Computed values

Crystal  Space group  System  Functional  Remark  Result  lab value
Fr2CsK3Cl6  C2/m  -  PBEsol  -  static dielectric constant 6  -
tetragonal MgFeGa  #107  -  r2SCAN  not the ground state  density of states within about 0.2 eV of the Fermi level 0.585 states/eV per atom; mean Fermi velocity 3.770 10⁵ m/s; spin polarisation near the Fermi level -49.58 %; largest spin moment on one atom 2.410 μB  -
CdZn3Se2Te2  Cm  -  PET-MAD-S 1.6+D3(BJ) (machine-learned potential)  -  formation energy -0.7 eV/atom  -
MnP-type nickel monosilicide  #62  (100) biaxial strain, ε = +1%  PBEsol  -  volume 12 Å³/atom  unstrained NiSi (Pnma): volume = 12.10 Å³/atom (diffraction)